Computed values

formula; space group; system; method; calculated electronic band gap [eV]; measured
Ge2SnSiO8; Pm; (001) biaxial strain, ε = +0.5%; HSE06@PBE; 3.5; -
1T-LiTiS2; P-3m1; -; DFT-LDA; 0.0; -
ordered SnS1.5Se0.5; P3m1; -; HSE06@PBE; 0.9; -
Ba2TiNbO6; P4/mmm; in the Sr2TiNbO6 lattice; DFT (r2SCAN); 0.0; -
Rb3Ge3Br2ClI6; Cm; (001) biaxial strain, ε = +0.75%; HSE06@PBE; 0.9; -
Mn2AsCl; P4mm; (001) biaxial strain, ε = +2.4%; PBEsol+SOC; 0.0; -
WCo3PtNi3; P-4m2; -; WC; 0.0; -
Ga4O4TeSe; Cmmm; -; DFT (PBEsol); 0.0; -
W2Mo2S7Se; Pm; -; HSE06@PBE; 1.3; -
InAl2N3; Cmc21; -; GLLB-SC; 3.8; -
anticotunnite Cs2Se; -; relaxed from P21/c; HSE06@PBE; 2.8; -
vacancy-ordered double perovskite Cs2PtI6; -; -; DFT (r2SCAN); 0.7; band gap = 1.3 eV (powder, experimental gap)
HfZrGe2O8; I-4; -1% biaxial strain in the (100) plane; DFT (PBE); 3.8; -
InGa2AlO6; R3; (0001) biaxial strain, ε = +1%; PBE+D3; 2.2; -
ordered LuIn1.5Al1.5; Pmm2; -; DFT (PBE); 0.0; -
InAlS3; R3c; strained +1.5% in shear between [11-20] and [0001]; DFT (PBE); 1.4; -
CdHgZn2S4; P3m1; 10% unlike-species pairs, P3m1 ordering; DFT (r2SCAN); 0.8; -
rock-salt AgBr; Fm-3m; -; GW (G0W0@PBE); 1.7; band gap = 2.5 eV (powder, UV-vis diffuse reflectance)
BiRu2AsO6; R3; +0.5% biaxial strain in the (0001) plane; DFT (PBEsol); 0.0; -
hexagonal La2O2S; -; -; GW (G0W0@PBE); 4.6; -
ScRe6Ge6; P6/mmm; on the lattice of ScMn6Ge6; RPBE; 0.0; -
HfGe2TiO8; C2/m; +2% biaxial strain in the (010) plane; AM05; 1.4; -
SnGe3Se4; Pm; -; HSE06@PBE; 1.1; -
ordered MoSe0.5Te1.5; P3m1; uniaxial [0001] strain of +1.6%, laterally clamped; GW (G0W0@PBEsol); 1.0; -
In3Al3PAs5; Cm; -1.5% uniaxial strain parallel to [001]; HSE06@PBE; 1.5; -
zinc-blende ZnSe; F-43m; -; hybrid DFT (HSE06); 2.1; band gap = 2.58 eV (sphalerite, at Γ)
LaYAl2O6; P4/mmm; -1.6% uniaxial strain parallel to [001]; DFT (PBE); 3.0; -
CoNi2Cu3; Pmmm; -3% uniaxial strain parallel to [010]; DFT (PBE); 0.0; -
In2GaAlP4; Pm; -; PBE+D3; 1.1; Al0.25Ga0.25In0.5P (alloy, F-43m): band gap = 2.25 eV (disordered alloy, at direct-indirect crossover composition)
Y4PdGe8; Pmm2; at 5 GPa; LDA+SOC; 0.0; -
Ti4PtNi3Si4; Pm; (001)-plane biaxial strain: +2.4%, cell clamped out of plane; vdW-DF-cx; 0.0; -
Sc3Al2GaN6; Pmm2; on the lattice of Sc3Al2InN6; hybrid DFT (HSE06); 2.1; -